Computed values

compound, space group, system, lab value, theory, result
ilmenite-type lithium niobate, R-3, -, volume 11.26 Å³/atom (diffraction), DFT (PBEsol), cell volume per atom 11.0 Å3/atom
rhombohedral ordered Mg0.375Cd0.625S, R3m, -, -, r2SCAN meta-GGA, cell volume per atom 24.4 Å3/atom
Sr3MnN3, P63/m, +1% biaxial strain in the (0001) plane, -, r2SCAN meta-GGA, DOS within ~0.4 eV of EF 0.385 states/eV per atom; largest local magnetic moment (spin contribution) 1.394 μ_B; total energy per atom referenced to zero strain -0.576 meV/atom; mean in-plane stress (negative in compression) 0.786 GPa
thortveitite-type scandium pyrogermanate, -, at 9 gigapascals, -, r2SCAN50, calculated minimum vertical band gap 10.10 eV; median photon energy of the optical transitions 15.02 eV